Calculated properties

hexagonal NiSn8 [P-62m] by AM05 → density of states within about 0.2 eV of the Fermi level 0.432 states/eV per atom
trigonal NbW2Se2Te4 [P3m1] by optPBE-vdW → formation energy -0.30 eV per atom
Lu2Si2O7 [C2/m], at 1.5 GPa by HSE06 → mean electron effective mass 0.47 electron masses
Pb2ZrSnO6 [Pmm2] by GW (G₀W₀@r²SCAN) (remark: doubtful: the step to a band edge, which was taken from another method's bands, may not hold here) → computed band gap 3.47 eV
MnB4 [Pnnm] by PBEsol → volume 7.1 Å³ per atom [measured: MnB4 (C2/m): volume 7.33 Å³/atom (diffraction)]
triclinic C7H7N5O2S [P-1], at 3 GPa by rVV10 → lowest optical phonon at the zone centre (negative if imaginary) 57.04 cm⁻¹
monoclinic W3Cu2Al4 [C2/m], using the Ti3Cu2Al4 cell parameters by r2SCAN → mean distance to the nearest neighbour 2.516 Å, mean distance from the W site to its 14 nearest neighbours 2.851 Å
orthorhombic BeAg2TiTe4 [Ama2] by HSE06 → computed band gap 1.17 eV
trigonal Cu2FeAlO4 [P-3m1], +3% biaxial strain parallel to (10-10) by PBEsol (remark: doubtful) → energy relative to the unstrained cell 20.35 meV/atom
trigonal Ga4Al2As3P3 [P3m1] by PBEsol (remark: doubtful) → mean electronic relative permittivity 11.07, long-wavelength refractive index (mean over directions) 3.327
CaTiO3 [Amm2] by PET-OMat-S (machine-learned potential) → volume 12.0 Å³ per atom [measured: CaTiO3 (Pnma): volume 11.17 Å³/atom (298 K, diffraction)]
trigonal CsPdO6Cl [P312] by r2SCAN → density 4.429 g/cm³, mean distance to the nearest neighbour 1.866 Å, lattice constant a 4.883 Å, lattice constant c 6.731 Å, mean distance from the Cl site to its 6 nearest neighbours 1.688 Å
tetragonal Mg4IrCu3 [P4/mmm] by HSE06 → bulk modulus 84 GPa
α-NbO2 [I41/a] by MN12-SX → computed smallest direct gap 1.774 eV
hexagonal VCo3 [P63/mmc], biaxially strained by +3% in the (0001) plane, cell otherwise fixed by HSE06 → computed band gap 0.00 eV
hexagonal Ni7AuIn4 [P-6m2] by r2SCAN → volume 14.5 Å³ per atom
hexagonal Fe6GaSn [P-6m2] by revTPSS → density of states within about 0.2 eV of the Fermi level 0.640 states/eV per atom, spin polarisation near the Fermi level -21.13 %, largest spin moment on one atom 2.330 μB
orthorhombic In3BP4 [Amm2] by SCAN+rVV10 → hole mass (harmonic mean over directions) 0.134 m_e
monoclinic BaSr2Mg3O6 [C2] by r2SCAN → hole mass (harmonic mean over directions) 2.897 m_e
tetragonal Hf6ZrTiN2 [P4/mmm], ordering with P4/mmm symmetry, 67% of pairs unlike by r2SCAN → density of states within about 0.4 eV of the Fermi level 0.830 states/eV per atom, energy relative to the Fm-3m order -5.324 meV/atom
tetragonal BaYBi [I4/mmm] by PET-MAD-S 1.6 (machine-learned potential) → bulk modulus 34 GPa
orthorhombic MoO3 [Cmcm] by ωB97X → computed smallest direct gap 6.778 eV [measured: MoO3 (orthorhombic alpha-MoO3, Pnma): smallest direct gap 3.2 eV (nanostructure, diffuse reflectance spectroscopy)]
trigonal GaAl2P3 [P3m1] by HSE12 → computed smallest direct gap 3.211 eV
tetragonal Nb5Te4 [I4/m], -1% biaxial strain parallel to (001) by r2SCAN → volume 22.0 Å³ per atom [measured: unstrained Nb5Te4 (I4/m): volume 21.63 Å³/atom (diffraction)]